Computed values

Cu3TeS3Cl (R3m), -0.5% biaxial strain in the (11-20) plane | PBE | computed minimum direct energy gap: 0.893 eV
LaYHf<sub>2</sub>O<sub>7</sub> (Imma, No. 74), biaxially strained by +1% in the (100) plane, cell otherwise fixed | PBEsol | computed minimum direct energy gap: 3.712 eV
ZrSi5N8 (Pm) | GFN1-xTB (tight binding) | computed minimum direct energy gap: 1.601 eV
wurtzite aluminium antimonide (P6<sub>3</sub>mc, No. 186) | GW (G₀W₀@LDA) | computed minimum direct energy gap: 1.327 eV [experimental value: AlSb (F-43m): smallest direct gap = 2.3 eV (300 K)]
Ga<sub>2</sub>Al<sub>2</sub>N<sub>3</sub>P (Pm, No. 6) | GW (G₀W₀@PBE) | computed minimum direct energy gap: 1.467 eV
Ga<sub>3</sub>AlPSb<sub>3</sub> (Cm, No. 8), shear strain of +3.6% between the [100] and [010] directions | r2SCAN | computed minimum direct energy gap: 0.253 eV
InGaAlAs<sub>3</sub> (P3m1, No. 156) | HSE06 | computed minimum direct energy gap: 0.829 eV
Sn<sub>4</sub>S<sub>3</sub>Se<sub>5</sub> (Cm, No. 8) | GW (G₀W₀@PBE) | computed minimum direct energy gap: 1.229 eV
ZnSnSe<sub>2</sub> (Pm, No. 6) | mBJ | computed minimum direct energy gap: 1.635 eV
CdHg<sub>2</sub>Te<sub>3</sub> (C2, No. 5), +1.5% uniaxial deformation along [100], cell otherwise fixed | HSE06@PBE | computed minimum direct energy gap: 0.991 eV
caesium hexafluorohafnate (P-3m1, No. 164) | HSE06 | computed minimum direct energy gap: 9.691 eV
anatase TiO2 (I41/amd), started as anatase | HSE06 | computed minimum direct energy gap: 3.992 eV [experimental value: smallest direct gap = 3.98 eV (anatase, experiment quoted from earlier work)]
BaSrHf2O6 (P4/mmm) | HSE06@PBE | computed minimum direct energy gap: 5.730 eV
In<sub>2</sub>PAs (P-4m2, No. 115), uniaxial strain ∥ [001]: -1% | HSE06 | computed minimum direct energy gap: 0.700 eV
Ga3AlSb4 (Amm2), -1% uniaxial strain along [010] | PBE0@PBE | computed minimum direct energy gap: 1.633 eV
phenacite-type germanium(IV) nitride, initial symmetry P63/m | PBEsol | computed minimum direct energy gap: 2.088 eV
Tl<sub>2</sub>SnPbI<sub>6</sub> (P4/m, No. 83) | HSEsol | computed minimum direct energy gap: 1.583 eV
ScBiO<sub>3</sub> (P6<sub>3</sub>/mmc, No. 194) | B3LYP | computed minimum direct energy gap: 3.292 eV
rock-salt caesium fluoride (Fm-3m, No. 225) | AM05 | computed minimum direct energy gap: 5.765 eV
Y<sub>3</sub>Ga<sub>2</sub>N<sub>5</sub> (R-3m, No. 166) | PBE | computed minimum direct energy gap: 0.923 eV
TlNaH2O2 (Pm) | HSE06@PBE | computed minimum direct energy gap: 3.160 eV
calcium magnesium silicide (Pnma, No. 62), uniaxial strain ∥ [001]: +2.4% | HSE06 (remark: doubtful: the step to a band edge, which was taken from another method's bands, may not hold here) | computed minimum direct energy gap: 0.491 eV [experimental value: unstrained CaMgSi (Pnma): band gap = 0.26 eV (photoemission)]
ZrTiSeS<sub>3</sub>O<sub>2</sub>, sheet, +4% in-plane biaxial strain | r2SCAN | computed minimum direct energy gap: 1.410 eV
Sn<sub>3</sub>S<sub>5</sub>Se (Cm, No. 8) | HSE06@PBE (remark: doubtful: the k-points may have missed a band edge, or a crossing of bands) | computed minimum direct energy gap: 1.797 eV